Q: What does r2SCAN meta-GGA give for Cu4 La1 Pd8 (I4/mmm)?
A: The ρλ product along the least favorable axis is 20.0 ×10⁻¹⁶ Ω m².

Task: estimate the HSE06 hybrid DFT result for Ag1 In1 Mg2 Se4 (I-42m).
Answer: calculated E<sub>g</sub>^dir 2.21 eV and calculated electronic band gap E<sub>g</sub> with SOC included 2.13 eV

Task: estimate the r2SCAN shifted to the HSE06 gap result for Bi3O2(AsO4)2 (P-1).
Answer: long-wavelength refractive index 2.58, high-frequency dielectric constant 6.67, n at 589 nm 1.93, long-wavelength birefringence 0.462, birefringence Δn at 589 nm 0.476 and direct absorption onset at α = 1 μm⁻¹ 1.00 eV

Q: What does r2SCAN meta-GGA give for Ga2 Mg1 Pd2 Sr1 (P-3m1)?
A: The stiffness coefficient c<sub>11</sub> is 143 GPa, the stiffness coefficient c<sub>12</sub> is 62.0 GPa, the stiffness coefficient c<sub>13</sub> is 38.2 GPa, the stiffness coefficient c<sub>33</sub> is 89.5 GPa, the stiffness coefficient c<sub>44</sub> is 22.2 GPa and the stiffness coefficient c<sub>14</sub> is 9.9 GPa.

Task: estimate the r2SCAN meta-GGA result for Sr2RhIrN2 (Pmmm).
Answer: average partial charge on strontium by Bader partitioning 1.46 e, average partial charge on rhodium by Bader partitioning -0.14 e, average partial charge on iridium by Bader partitioning -0.17 e and average partial charge on nitrogen by Bader partitioning -1.30 e

Q: What does r2SCAN meta-GGA give for Li1 Mn1 Np1 S4 (C2/c)?
A: The ΔE<sub>hull</sub> is 34 meV/atom, the atomisation energy per atom is 4.44 eV per atom, the D<sub>calc</sub> is 4.63 g/cm^3 and the formation energy E<sub>f</sub> calculated with spin–orbit coupling (SOC) is -1.434 eV per atom.

Q: What does r2SCAN+rVV10 give for Ba2 Fe1 Te3 (Pnma)?
A: The ΔE<sub>hull</sub> is 46 meV/atom, the atomisation energy per atom is 4.21 eV per atom, the D<sub>calc</sub> is 5.57 g/cm^3 and the formation energy E<sub>f</sub> calculated with spin–orbit coupling (SOC) is -1.390 eV per atom.

Q: What does r2SCAN meta-GGA give for C14 FeBe2 (P63/mmc)?
A: The V/N is 8.6 Å³ per atom.
Measurements on FeBe2 (P63/mmc) find a volume of 8.84 Å³/atom (diffraction).

Task: estimate the r2SCAN meta-GGA result for Nb3 Pb1 S6 (P6<sub>3</sub>/mcm).
Answer: interband contribution to ε<sub>2</sub> at 0.5 eV 4.2, interband contribution to ε<sub>2</sub> at 0.75 eV 0.15, interband contribution to ε<sub>2</sub> at 1 eV 0.08, interband contribution to ε<sub>2</sub> at 1.25 eV 0.16, interband contribution to ε<sub>2</sub> at 1.5 eV 3.4 and interband contribution to ε<sub>2</sub> at 2 eV 8.5

Task: estimate the r2SCAN meta-GGA result for CaCd2IrO6 (P21/c).
Answer: V/N 12.6 Å³ per atom

Q: What does HSE06 hybrid DFT give for Li5 O5 Re1 (C2/m)?
A: The calculated E<sub>g</sub>^dir is 1.44 eV.

Task: estimate the r2SCAN meta-GGA result for Al1 As2 Li1 O7 (C2).
Answer: average QTAIM atomic volume of Li 3.3 Å³, average QTAIM atomic volume of Al 3.2 Å³, average QTAIM atomic volume of As 7.1 Å³ and average QTAIM atomic volume of O 14.0 Å³

Task: estimate the r2SCAN meta-GGA result for As2 Cd1 O8 Th1 (I-4m2).
Answer: calculated E<sub>g</sub>^dir 3.95 eV and calculated electronic band gap E<sub>g</sub> with SOC included 3.92 eV

Q: What does r2SCAN meta-GGA give for Al2 Ca3 Ni7 (R-3m)?
A: The unscreened Drude plasma frequency ħω_p is 3.02 eV, the smallest principal value of unscreened ħω_p is 2.52 eV, the energy of the lowest plasmon mode is 8.98 eV, the plasmonic FOM (−Re ε/Im ε) at 633 nm is 0.64, the solar absorptance α<sub>s</sub> (opaque) is 36 % and the daylight transmission at 10 nm thickness is 34 %.

Q: What does r2SCAN meta-GGA give for Ru3 Th7 (P6<sub>3</sub>mc) (remark: metallic, and in good metals electrons carry most of the heat)?
A: The Pugh ratio (K/G) is 3.26, the P-wave velocity V<sub>P</sub> is 3.04 km/s, the sound velocity v<sub>T</sub> (shear mode) is 1.42 km/s, the Debye-averaged speed of sound is 1.60 km/s, the Debye temp. is 158 K and the minimum lattice thermal conductivity is 0.36 W/m-K.

Task: estimate the r2SCAN shifted to the HSE06 gap result for Ca2 O6 Sb1 Sc1 (C2/m).
Answer: long-wavelength refractive index 1.89, high-frequency dielectric constant 3.59, n at 589 nm 1.92, long-wavelength birefringence 0.020, birefringence Δn at 589 nm 0.021 and Abbe no. 46

Q: What does r2SCAN meta-GGA give for Th2RuB10 (Pbam)?
A: The average partial charge on thorium by Bader partitioning is 2.07 e, the average partial charge on ruthenium by Bader partitioning is -0.33 e and the average partial charge on boron by Bader partitioning is -0.38 e.

Task: estimate the r2SCAN meta-GGA result for Cu3 O8 Pb2 Sm1 Sr2 (P4/mmm).
Answer: Cu–O nearest-neighbor distance 1.84 Å, Pb–O nearest-neighbor distance 2.15 Å, Sm–O nearest-neighbor distance 2.44 Å and Sr–O nearest-neighbor distance 2.57 Å

Task: estimate the r2SCAN meta-GGA result for Ti3MoCo2 (P4/mmm).
Answer: ħω_p 3.77 eV, root mean square (RMS) electron velocity on the Fermi surface 3.30 ×10⁵ m/s, ρ·λ 12.2 ×10⁻¹⁶ Ω m², min. plasma freq. 1.54 eV, maximum Drude plasma frequency 4.48 eV and ρ × λ (best axis) 8.69 ×10⁻¹⁶ Ω m²

Task: estimate the r2SCAN meta-GGA result for recoil-free γ-ray resonance absorption by iridium-193 in Ca2 Ga1 Ge4 Ir3 (P-4m2).
Answer: ⟨δ⟩ relative to Ir metal 0.39 mm/s

Task: estimate the r2SCAN meta-GGA result for In5 Na1 S8 (F-43m).
Answer: average partial charge on sodium by Bader partitioning 0.84 e, average partial charge on indium by Bader partitioning 1.44 e and average partial charge on sulfur by Bader partitioning -1.01 e

Q: What does r2SCAN meta-GGA give for Au14 Cu1 Pt1 (Amm2)?
A: The average partial charge on platinum by Bader partitioning is -0.19 e, the average partial charge on copper by Bader partitioning is 0.44 e and the average partial charge on gold by Bader partitioning is -0.02 e.

Q: What does r2SCAN meta-GGA give for Hf2CuGe2 (C2/m)?
A: The Cu–Ge nearest-neighbor distance is 2.36 Å and the Hf–Ge nearest-neighbor distance is 2.74 Å.

Task: estimate the r2SCAN meta-GGA result for Ca1 Ga2 Pt2 Sr1 (P-3m1).
Answer: stiffness coefficient c<sub>11</sub> 134 GPa, stiffness coefficient c<sub>12</sub> 99.3 GPa, stiffness coefficient c<sub>13</sub> 53.2 GPa, stiffness coefficient c<sub>33</sub> 52.6 GPa, stiffness coefficient c<sub>44</sub> 25.8 GPa and stiffness coefficient c<sub>14</sub> 1.5 GPa

Task: estimate the r2SCAN meta-GGA result for Cr1 Mn2 Ni9 (P4/mmm).
Answer: interband contribution to ε<sub>2</sub> at 3 eV 21 and interband contribution to ε<sub>2</sub> at 5 eV 5.2

Task: estimate the HSE06 hybrid DFT result for KHg2MnBr8 (P-1).
Answer: calculated E<sub>g</sub>^dir 1.40 eV and calculated electronic band gap E<sub>g</sub> with SOC included 1.15 eV

Task: estimate the r2SCAN meta-GGA result for Mg2B2O5 (P21/c).
Answer: Pugh ratio (K/G) 1.95, P-wave velocity V<sub>P</sub> 8.59 km/s, sound velocity v<sub>T</sub> (shear mode) 4.74 km/s, Debye-averaged speed of sound 5.28 km/s, Debye temp. 743 K and minimum lattice thermal conductivity 2.2 W/m-K

Q: What does r2SCAN+U+rVV10 give for I6 Mn1 Pu1 (P-31m)?
A: The electron effective mass along [001] is 6.0 m_0.

Q: What does r2SCAN meta-GGA give for TaV2Pt (P42/mmc)?
A: The real part of the relative permittivity at 633 nm is -3.8 and the imaginary permittivity ε″ at 633 nm is 34.

Task: estimate the r2SCAN meta-GGA result for Ba1 F8 Li2 Np1 (C2).
Answer: unsigned on-site spin magnetic moment (Np, w/ SOC) 2.48 μB and net spin moment with SOC 2.87 μB per formula unit

Task: estimate the r2SCAN meta-GGA result for Nb8 V1 (I4/mmm).
Answer: density of states at the Fermi level 1.23 per eV per atom

Q: What does r2SCAN+U give for Am3 Mn2 O14 Sb3 (R-3m)?
A: The unsigned on-site spin magnetic moment (Am, w/ SOC) is 5.26 μB and the net spin moment with SOC is 17.51 μB per formula unit.